Computed values

With PET-OMat-S (machine-learned potential), we obtain for Ni3Cd3AlAs (Pmm2, #25) (pressurized to 7.5 GPa) a volume of 15 Å³ per atom.
Calculations on SnSi2 (P-3m1, #164) with GFN1-xTB (tight binding) yield a volume of 25 Å³ per atom.
Calculations on Ag2PdO2 (Immm, #71) (pressurized to 4 GPa) with r2SCAN yield a volume of 13 Å³ per atom. Measurements on Ag2PdO2 (Immm) at ambient pressure find a volume of 13.56 Å³/atom (diffraction).
Calculations on MgTiO3 (I4/mcm, #140) with PBE yield a volume of 11 Å³ per atom. As measured, MgTiO3 (R-3) has a volume of 10.25 Å³/atom (diffraction).
With PBEsol, we obtain for Pb2HfTiO6 (P4mm) a volume of 13 Å³ per atom.
With PBEsol, we obtain for Ag3NbSe4 (P-42m, #111) a volume of 25 Å³ per atom.
With PBEsol, we obtain for Pb2ZrSnO6 (P4mm, #99) a volume of 14 Å³ per atom.
Calculations on cadmoselite (CdSe) with Stillinger-Weber (force field) yield a volume of 28 Å³ per atom. Experiment gives CdSe (P63mc) a volume of 28.05 Å³/atom (diffraction).
With SevenNet-l3i5 (machine-learned potential), we obtain for Si3GeSn2 (I-4m2, #119) (pressurized to 2 GPa) a volume of 25 Å³ per atom.
With PET-OMat-S (machine-learned potential), we obtain for ZrTi3Si3Ge (Pm, #6) a volume of 16 Å³ per atom.
Calculations on Ga3AlIn2N6 (P31m, #157) with PBEsol yield a volume of 12 Å³ per atom.
With PBE, we obtain for LiPtF6 (R-3, #148) (+0.5% [0001] uniaxial strain) a volume of 13 Å³ per atom.